Calculated properties

According to GGA-PBEsol, RuAg (11-20) (P-6m2) (4.0 Å slab) has a work function Φ of 4.49 eV.
According to GGA-PBE, InSc₅N₆ (C2/m) has an average distance d_avg from Sc to the 6 nearest atoms of 2.265 Å.
According to PET-OMAD-S (machine-learned potential), Sn₂ZnPt (10-10) (P-3m1) (7.6 Å slab) has an E_surf of 0.82 J/m2.
According to SevenNet-0 (machine-learned potential), a neutral B interstitial in TaN (P-6m2) (under -2.4% of biaxial strain in the (0001) plane, 36-atom cell, N-rich) has a formation energy of 2.52 eV.
At the GGA-PBEsol level, a sheet of Zr₂Hf₂Se₃STe₄ shows a mixing energy relative to isostructural HfZrSe₂Te₂ and HfZrS₂Te₂ sheets of 0.087 meV/atom.
At the WC level, Mg2AgAu (P4/mmm) shows an average DOS within approximately ±0.4 eV of the Fermi level of 0.286 states/eV per atom.
At the LDA level, Ga₂O₃ (R-3) (remark: doubtful: it includes the strain energy of another functional's geometry) shows a ΔE_f of -2.05 eV per atom. Experimentally, Ga2O3 (monoclinic, C2/m) has a formation enthalpy of -1089.1 kJ/mol (298 K).
At the optB88-vdW level, a sheet of PtS₂ (P-3m1) (3 monolayers) shows a calculated energy gap of 0.81 eV. In the lab, PtS2 (P-3m1) shows an optical gap of 1.6 eV (nanostructure, 1 layer).
At the GGA-PBEsol level, MoW (100) (Cmmm) (7.9 Å slab) shows an average DOS within approximately ±0.2 eV of the Fermi level of 1.300 states/eV per atom.
At the GGA-PBE level, a sheet of WS2 (P63/mmc) (1 layer) shows an IP of 5.69 eV. In experiments on WS2 (R3m), the ionisation energy is 5.74 eV (film, 1 layer).
At the GGA-PBEsol level, Heusler Ni₂MnSb (110) (Fm-3m) (6.3 Å slab) shows a nearest-neighbor distance averaged over all atoms of 2.520 Å, a separation of the film's two opposite outermost atomic planes of 4.607 Å and a separation of the closest pair of atoms of 2.473 Å.
At the r²SCAN level, the neutral H interstitial (Hᵢ) in NbTaK₂O₆ (P4/mmm) (supercell size: 40 atoms, reference: pure elements) (remark: doubtful) shows a formation energy of 3.44 eV.